Simulation summary

With LDA, we obtain for chromium phosphide [Cmcm] a density of states within about 0.2 eV of the Fermi level of 0.965 states/eV per atom and a mean Fermi velocity of 2.414 10⁵ m/s.
With r2SCAN, we obtain for Sc6Zn6In2Sn [C2/m] a formation energy of -0.48 eV per atom.
Calculations on W$_{2}$SO$_{5}$ [P4mm] (+2.4% shear strain between [001] and [110]) with WC yield a calculated band gap of 0.33 eV.
Calculations on the lutetium nickel oxide Lu$_{2}$Ni$_{2}$O$_{7}$ [Fd$\bar{3}$m] with PBEsol (remark: doubtful: two programs disagree under PBEsol) yield a bulk modulus of 214 GPa.
Calculations on La2LuSn2 [Immm] with r2SCAN+D3(BJ)-ATM yield a formation energy of -0.79 eV per atom.
With PBEsol, we obtain for HfPdFeGa intermetallic [F$\bar{4}$3m] (remark: not the ground state) a volume of 14.7 Å³ per atom.
Calculations on gamma-manganese sulfide [P6$_{3}$mc] (at 0.5 GPa) with mBEEF (remark: not the ground state) yield a volume of 22.4 Å³ per atom. When MnS (F-43m) at ambient pressure is measured, the volume is 21.95 Å³/atom (diffraction).
Calculations on Ge$_{5}$Si$_{4}$C$_{3}$ [Pm] (+5.4% shear strain between [001] and [010]) with vdW-DF2 yield a density of states within about 0.4 eV of the Fermi level of 0.070 states/eV per atom.
Calculations on Co$_{2}$NiIr$_{2}$Al$_{5}$ intermetallic [P$\bar{1}$] with PBEsol yield a volume of 12.3 Å³ per atom.
With HSE06, we obtain for MgCdRh$_{8}$Zn$_{4}$Si$_{2}$ [I4/mmm] a formation energy of -0.74 eV per atom.
With r2SCAN, we obtain for Sr$_{2}$BiPO$_{6}$ [Cmc2$_{1}$] (on the lattice of Ca2BiPO6) a calculated smallest direct gap of 3.787 eV.
Calculations on NiPtCu$_{6}$ intermetallic [P4/mmm] with PET-OMat-S (machine-learned potential) yield a bulk modulus of 162 GPa.
Calculations on C6H4IN3 [Fdd2] with DD-r2SCANH+SOC yield a calculated band gap of 4.87 eV.
With MACE-MPA-0 (machine-learned potential), we obtain for Nb$_{4}$Mn$_{4}$Ni$_{4}$GaSi$_{3}$ [P$\bar{4}$3m] a longitudinal speed of sound in a polycrystal of 5.366 km/s, a transverse speed of sound in a polycrystal of 2.312 km/s and an elastic Debye temperature of 330.6 K.
With PET-OMAD-S (machine-learned potential), we obtain for In3Ga4P6As [R3m] (+1% biaxial strain in the (0001) plane) a volume of 23.1 Å³ per atom.
Calculations on RhNi$_{6}$Ag intermetallic [P4/mmm] with optPBE-vdW yield a magnetic moment of 0.53 μB per atom.
Calculations on the silver carbide Ag$_{3}$C [P6$_{3}$22] with rSCAN yield a density of states within about 0.2 eV of the Fermi level of 0.623 states/eV per atom.
With r2SCAN, we obtain for MnPb$_{4}$ intermetallic [Fmmm] (+2% biaxial strain in the (001) plane) (remark: not the ground state; doubtful: the average over energy may be far from the value at the Fermi level itself, and can even change the other way) a density of states within about 0.4 eV of the Fermi level of 0.598 states/eV per atom.
With r2SCAN, we obtain for UOsGa$_{5}$ intermetallic [P4/mmm] (+3% biaxial strain in the (100) plane) a volume of 19.0 Å³ per atom.
With GFN1-xTB (tight binding), we obtain for the indium aluminum phosphide In$_{3}$Al$_{2}$P$_{5}$ [R3m] (-1% biaxial strain in the (11-20) plane) a volume of 24.2 Å³ per atom.
With r2SCAN+D3(BJ), we obtain for C$_{6}$H$_{5}$FN$_{2}$ [P$\bar{1}$] (at 6 GPa) (remark: doubtful) an electron effective mass of 3.42 electron masses.
With LDA, we obtain for TaRh$_{3}$Co$_{3}$Al intermetallic [Amm2] a density of states within about 0.2 eV of the Fermi level of 0.987 states/eV per atom.
With LDA, we obtain for SnSi$_{2}$O$_{6}$ [C222] (P2 order with 33% unlike pairs) (remark: doubtful: a label or description may not fit the structure that was computed) a calculated band gap of 2.66 eV.
Calculations on Pt$_{4}$Ag$_{2}$InGa intermetallic [P4/mmm] (-1% biaxial strain in the (001) plane) with r2SCAN yield a volume of 16.0 Å³ per atom.